## HfSn2Se6 (P-3m1)
vdW-DF3-opt2 results
lowest optical phonon at the zone centre (negative if imaginary): 17.05 cm⁻¹

## LaNi2P2 (I4/mmm), +2% biaxial strain in the (001) plane
AM05 results
calculated band gap: 0.0 eV
experiment: unstrained LaNi2P2 (I4/mmm): band gap 0 eV (metallic, no gap)

## NaAsTe2 (R-3m)
DFT (r2SCAN) results
mean electron mass: 0.13 electron masses

## LiZrNO (P-6m2)
DD-RSH-CAM results
calculated smallest direct gap: 3.350 eV

## BaCaHg2Al2 (P-3m1)
BEEF-vdW results
energy of formation: -0.3 eV per atom

## HfCoNiIn (I-4m2)
PBEsol+DMFT results
calculated band gap: 0.0 eV

## zincblende SiGe (F-43m)
hybrid DFT (HSE06) results
remark: doubtful: it includes the strain energy of another functional's geometry
energy of formation: 0.0 eV per atom

## AgCu (P63/mmc), on the lattice of SnCu
DFT (r2SCAN) results
lowest optical phonon at the zone centre (negative if imaginary): 57.76 cm⁻¹